Calculated properties

- lanthanum molybdenum nitride LaMoN<sub>2</sub> (space group R-3m): MACE-MPA-0 (machine-learned potential) (remark: without LO-TO splitting) highest optical phonon frequency at Γ 492 cm^-1
- UNi<sub>4</sub>Sn intermetallic (space group F-43m): MACE-MPA-0 (machine-learned potential) (remark: without LO-TO splitting) highest optical phonon frequency at Γ 291 cm^-1
- NbWPtCu intermetallic (space group Pmm2): PET-OMat-S (machine-learned potential) (remark: without LO-TO splitting) highest optical phonon frequency at Γ 233 cm^-1
- La<sub>4</sub>Zn<sub>2</sub>In intermetallic (space group R-3m): DFT (PBEsol) (remark: without LO-TO splitting) highest optical phonon frequency at Γ 144 cm^-1
- Nb<sub>2</sub>Mo<sub>3</sub>Ru<sub>3</sub> intermetallic (space group Cmmm): PET-OMat-S (machine-learned potential) (remark: without LO-TO splitting) highest optical phonon frequency at Γ 234 cm^-1
- Ba2Pd6GeAs (space group R-3m): DFT (PBEsol) (remark: without LO-TO splitting) highest optical phonon frequency at Γ 295 cm^-1
- antiperovskite La3InN (space group Pm-3m): AM05 (remark: without LO-TO splitting) highest optical phonon frequency at Γ 313 cm^-1
- Ga<sub>3</sub>AlNBi<sub>3</sub> (space group Pmm2): DFT (PBEsol) (remark: without LO-TO splitting) highest optical phonon frequency at Γ 764 cm^-1
- Ni<sub>7</sub>Cu<sub>2</sub> intermetallic (space group P-31m): MEAM (force field) (remark: without LO-TO splitting) highest optical phonon frequency at Γ 278 cm^-1
- Pd<sub>6</sub>PTe<sub>2</sub> (space group I4mm): PET-MAD-S 1.6 (machine-learned potential) (remark: without LO-TO splitting) highest optical phonon frequency at Γ 223 cm^-1
- Au<sub>9</sub>InSn<sub>2</sub> intermetallic (space group P4/mmm): PET-OMat-S (machine-learned potential) (remark: without LO-TO splitting) highest optical phonon frequency at Γ 120 cm^-1
- hcp Ti: r2SCAN meta-GGA (remark: without LO-TO splitting) highest optical phonon frequency at Γ 173 cm^-1
- Sr<sub>2</sub>LiAgIn<sub>4</sub>Si<sub>2</sub> (space group Amm2): PET-OMat-S (machine-learned potential) (remark: without LO-TO splitting) highest optical phonon frequency at Γ 443 cm^-1
- beta-Si<sub>3</sub>N<sub>4</sub>, -2.4% [0001] uniaxial strain: DFT (PBEsol) (remark: without LO-TO splitting) highest optical phonon frequency at Γ 1064 cm^-1 [observed: unstrained Si3N4 (beta, P63/m): highest zone-centre phonon 1045 cm⁻¹ (ceramic, 300 K, micro-Raman)]
- Ag<sub>2</sub>HfSeO<sub>6</sub> (space group R3): SevenNet-l3i5 (machine-learned potential) (remark: without LO-TO splitting) highest optical phonon frequency at Γ 645 cm^-1
- Y2Pt10Zn3Ga (space group Amm2): PET-OMat-S (machine-learned potential) (remark: without LO-TO splitting) highest optical phonon frequency at Γ 215 cm^-1